When YNi5 (No. 191) (+2% biaxial strain in the (0001) plane) is calculated with WC, the net magnetic moment μ is 0.22 μ_B/atom.
When a sheet of FeNiBr4 is calculated with vdW-DF-cx, the net magnetic moment μ is 1.00 μ_B/atom.
When rock salt ErS is calculated with WC (remark: not the ground state), the net magnetic moment μ is 1.10 μ_B/atom.
We ran PBE+U on Hg3Ni3B4O12 (No. 146) and found that its net magnetic moment μ is 0.09 μ_B/atom.
When V2SSe3 (No. 156) (on the lattice of W2SSe3) is calculated with r2SCAN, the net magnetic moment μ is 0.32 μ_B/atom.
When RuIrCo2 (C2/m) (-0.8% uniaxial strain along [010]) is calculated with LDA, the net magnetic moment μ is 0.61 μ_B/atom.
When TiNbO4 (I-4m2) (+2.4% biaxial strain in the (001) plane) is calculated with RPBE, the net magnetic moment μ is 0.10 μ_B/atom.
We ran PBE on Fe13Sn3 (No. 221) (at 10 GPa) and found that its net magnetic moment μ is 1.67 μ_B/atom.
We ran r2SCAN on CaMn4O8 (No. 166) (+1% biaxial strain in the (0001) plane) and found that its net magnetic moment μ is 0.77 μ_B/atom.
When Ba3RuMnO7 (No. 107) is calculated with PBE+U, the net magnetic moment μ is 0.53 μ_B/atom.
When FeCoNi2 (No. 25) (+1.6% biaxial strain in the (010) plane) is calculated with WC, the net magnetic moment μ is 1.41 μ_B/atom.
We ran PBE on tetrataenite (NiFe) and found that its net magnetic moment μ is 1.64 μ_B/atom. As measured, Fe0.5Ni0.5 (alloy, Fm-3m) has a saturation moment per atom of 1.56 μB (single crystal, 300 K, disordered, volume magnetization).
We ran r2SCAN on KBaNiO3 (No. 64) and found that its net magnetic moment μ is 0.00 μ_B/atom.
When SnReSe4 (No. 164) (at 1 GPa) is calculated with rev-vdW-DF2, the net magnetic moment μ is 0.15 μ_B/atom.
We ran PBE+D3(BJ) on CdSn3Cu2O6 (No. 99) and found that its net magnetic moment μ is 0.02 μ_B/atom.
We ran PBEsol on stannite Cu2MnSnS4 (No. 121) (+2.25% biaxial strain in the (001) plane) and found that its net magnetic moment μ is 0.60 μ_B/atom. In experiments on unstrained Cu2MnSnS4 (I-42m), the saturation moment per atom is 0.5875 μB (in a saturating field, 1.4 K, vibrating-sample magnetometry).
When CsK2Mn2O4 (No. 70) is calculated with PBE+U, the net magnetic moment μ is 1.00 μ_B/atom.
When NaCaVO4 (No. 63) is calculated with r2SCAN, the net magnetic moment μ is 0.00 μ_B/atom.
When TaWCo6 (No. 123) (-2.4% uniaxial strain along [110]) is calculated with PBE (remark: doubtful), the net magnetic moment μ is 0.12 μ_B/atom.
We ran PBE on Pb2ZrRuO6 (R3m) and found that its net magnetic moment μ is 0.20 μ_B/atom.
When FeNiB2 (Amm2) (-1% biaxial strain in the (001) plane) is calculated with PW91, the net magnetic moment μ is 0.24 μ_B/atom.
When MnFeNi6 (No. 123) is calculated with LDA, the net magnetic moment μ is 1.14 μ_B/atom.
When ErTlSe2 (No. 166) is calculated with PBEsol, the net magnetic moment μ is 0.70 μ_B/atom.
We ran PBE on W6Mn6B (No. 227) and found that its net magnetic moment μ is 0.18 μ_B/atom.